Computed values

Within DFT (LDA), Ti6Mn3TlSn2 (space group Cmmm) is found to have an average DOS within approximately ±0.4 eV of the Fermi level of 0.796 states/eV per atom.
Within DFT-PBEsol, AlAsS3Se (space group P1) is found to have an effective mass of electrons of 0.58 m_e.
Within DFT-PBEsol, RbOsF6 (space group R-3) is found to have an arithmetic mean of the Voigt and Reuss shear moduli of 6.94 GPa, a Young's modulus E in the Hill approximation of 17.34 GPa, a single-crystal elastic constant C11 of 22.63 GPa, a single-crystal elastic constant C12 of 6.43 GPa, a single-crystal elastic constant C13 of 4.93 GPa and a single-crystal elastic constant C33 of 25.84 GPa.
ScZrAl (space group P4/nmm, No. 129) was studied in DFT-PBEsol, where its incompressibility equals 87 GPa.
ordered MgSb0.5As1.5 (space group C2, No. 5) was studied in optB86b-vdW, where its E_f equals -0.3 eV per atom.
Within WC, zinc-blende BP (space group F-43m) is found to have an atomic volume of 12 Å^3/atom. In experiments on it, the volume is 11.68 Å³/atom (diffraction).
Within DFT-r2SCAN, rock-salt SnSb (space group Fm-3m) is found to have an average DOS within approximately ±0.4 eV of the Fermi level of 0.385 states/eV per atom.
hexagonal magnesium diboride was studied in DFT-r2SCAN, where its average DOS within approximately ±0.2 eV of the Fermi level equals 0.218 states/eV per atom, its ⟨vF⟩ equals 8.712 10⁵ m/s, its polarization-averaged intraband plasma energy equals 7.087 eV, its ωp (basal plane) equals 7.250 eV, its ωp ∥ c equals 6.747 eV and its ρ × λ (directional average) equals 9.310 10⁻¹⁶ Ω m². In experiments on it, the plasma energy is 6.3 eV (roughly, along c, from the spectral weight below 1.7 eV, at room temperature, by ellipsometry and reflectivity, on a single crystal) and the plasma energy is 6.3 eV (in the basal plane, 295 K, ellipsometry and reflectivity).
CdInNO (space group Pmc21, No. 26) (on the lattice of ZnInNO) was studied in DFT-PBEsol, where its softest optical mode frequency at q = 0 (negative if unstable) equals 22.60 cm^-1.
Within MACE-MPA-0+D3(BJ) (machine-learned potential), YAsO2S (space group P3m1, No. 156) is found to have an atomic volume of 15 Å^3/atom.
Within r2SCAN+SOC, YZr3 (space group P-6m2, No. 187) is found to have an average DOS within approximately ±0.2 eV of the Fermi level of 1.043 states/eV per atom and a ⟨vF⟩ of 2.398 10⁵ m/s.
ordered In0.25Ga0.75Sb0.75As0.25 (space group P3m1, No. 156) was studied in DFT-PBEsol, where its average DOS within approximately ±0.2 eV of the Fermi level equals 0.066 states/eV per atom.